Calculated properties

formula & space group & case & functional & result & experiment \\
\hline
Ca$_{2}$Ag$_{2}$Ni$_{7}$Au & Pm, #6 & - & MACE-MPA-0 (machine-learned potential) & lowest ω$_{opt}$(Γ) (< 0 if imaginary) 66.73 1/cm & - \\
CdZn$_{6}$S$_{7}$ & R3m, #160 & - & hybrid DFT (HSE06) & calculated band gap 2.77 eV & - \\
AuAgCl$_{6}$ & P312, #149 & under biaxial strain of +1.5% in the (0001) plane & hybrid DFT (HSE06) & strain perpendicular to the (0001) plane -1.035 % & - \\
ScSi2 & Cmcm & - & OFR2 & mean atomic volume 16.7 Å^3/atom & ScSi2 (P6/mmm): volume 15.02 Å³/atom (diffraction) \\
MgCd2ZnTe4 & R3m & R3m order with 40% unlike pairs & hybrid DFT (HSE06) & unit-cell parameter a 4.544 angstrom; length of lattice vector c 44.66 angstrom; mass per unit volume 5.146 g cm⁻³; mean nearest-neighbor separation 2.757 angstrom & - \\
CaCrCoC2 & I-4m2 & up-up-down spin configuration & DFT (PBEsol) & unit-cell parameter a 3.487 angstrom; length of lattice vector c 9.830 angstrom; mass per unit volume 4.862 g cm⁻³; mean nearest-neighbor separation 2.130 angstrom & - \\
α-MnMoO4-type CrVO$_{4}$ & - & at p = 4.5 GPa & PBE0 & total magnetic moment per atom 0.50 μB/atom & - \\
CeNi & Pm$\bar{3}$m, #221 & - & OFR2 & DOS near E$_{F}$ (about ±0.2 eV) 2.529 states/eV per atom; ⟨v$_{F}$⟩ 1.858 10⁵ m/s; relative total energy (Cmcm phase taken as zero) 104.0 meV/atom & - \\
WO$_{3}$ & Pbcn, #60 & - & hybrid DFT (HSE06) & unit-cell parameter a 7.566 angstrom; lattice parameter b 7.720 angstrom; length of lattice vector c 7.563 angstrom; mass per unit volume 6.971 g cm⁻³; mean nearest-neighbor separation 1.774 angstrom; smallest first-neighbour distance of oxygen 1.758 angstrom & density 7160 kg/m³ (orthorhombic, 298 K) \\
Ca$_{2}$SnTe$_{3}$ & P$\bar{3}$m1, #164 & - & MACE-MPA-0 (machine-learned potential) & C44 31.39 GPa; VRH Poisson's ratio 0.238; aggregate compressional wave velocity V$_{P}$ 3.739 km s⁻¹; transverse sound velocity v$_{t}$ of the polycrystalline aggregate 2.193 km s⁻¹; Θ$_{D}$ (elastic) 225.4 K & - \\
Pb$_{5}$HgS$_{6}$ & C2/m, #12 & biaxially strained by +1.6% in the (001) plane, cell otherwise fixed & hybrid DFT (HSE06) & electron effective mass 0.23 mₑ & - \\
MgSc$_{2}$SiN$_{4}$ & I$\bar{4}$2m, #121 & - & DFT (PBEsol) & B$_{0}$ 156 GPa & - \\
PtSn$_{4}$ & P3$_{1}$21, #152 & - & hybrid DFT (HSE06) & E$_{f}$ -0.25 eV atom⁻¹ & - \\
Fe$_{3}$Co$_{3}$Cu$_{4}$ & P3m1, #156 & - & EAM (force field) & mean atomic volume 11.7 Å^3/atom & - \\
PtGeNiSi3 & Pm & - & DFT (r2SCAN) & mean distance between the Ge site and its first-shell neighbors 2.796 angstrom & - \\
Fe$_{2}$Co & P$\bar{3}$m1, #164 & under biaxial strain of +1.2% in the (0001) plane & DFT (r2SCAN) & mean biaxial stress (tension positive) 4.810 GPa & - \\